Ba2MgUO6 (Fm-3m): calculated and measured properties

Formation energy. Calculations give -3.369 eV/atom with r2SCAN+rVV10, -3.174 eV/atom with HSE06, -3.311 eV/atom with r2SCAN and -3.315 eV/atom with r2SCAN+U. Measurements give -3245.9 kJ/mol, or -3.3641 eV/atom (formation enthalpy, 298.15 K).

Highest zone-center phonon (calculated without LO-TO splitting). Calculations give 751.3 cm⁻¹ with r2SCAN and 748.2 cm⁻¹ with PBEsol. Measurements give 753 cm⁻¹ (powder, Raman).

Lattice constant a. Calculations give 8.391 Å with r2SCAN and 8.344 Å with PBEsol. Experiment gives 8.379 Å and 8.381 Å (experimental value quoted from Galasso).